Calculated properties

## eitelite Na2Mg(CO3)2
optB88-vdW results
calculated direct band gap: 4.68 eV

## CaO (quicklime)
revPBE results
ε_∞: 3.75
lab value: electronic permittivity = 3.28 (NaCl type)

## NaOsO3 [Pnma, #62]
rVV10 results
remark: in its own antiferromagnetic order
total magnetic moment per atom: 0.00 μB per atom

## CuB2O4 [I-42d], on the r2SCAN+D3 structure
DFT-HSE06 results
remark: on the structure from r²SCAN+D3, of the electrons alone, at long wavelengths
index of refraction (n): 1.77
refractive index anisotropy (Δn): 0.0236
lab value: refractive index = 1.75 (at 589 nm), size of the birefringence = 0.0031 (at 800 nm, 293 K, static birefringence at the 1.55 eV probe energy)

## Na2CdGe2Se6 [Cc, #9], geometry from r2SCAN plus rVV10 nonlocal correlation
HSE06 with spin-orbit coupling results
calculated direct band gap: 2.39 eV

## rocksalt tantalum monocarbide [Fm-3m, #225]
revTPSS results
bulk modulus B: 341 GPa
lab value: bulk modulus = 344 GPa (room-temperature experiment of Brown et al. 1966)

## Cu [Fm-3m]
DFT (LDA) results
C33: 234 GPa
C44: 100 GPa
C66: 100 GPa
lab value: C44 = 75 GPa (from elastic measurements), C66 = 75.2 GPa (single crystal)

## PbO (lead monoxide) [P4/nmm, #129]
HSE06, corrected for spin-orbit coupling results
calculated direct band gap: 2.71 eV
lab value: smallest direct gap = 2.84 eV (300 K, optical absorption)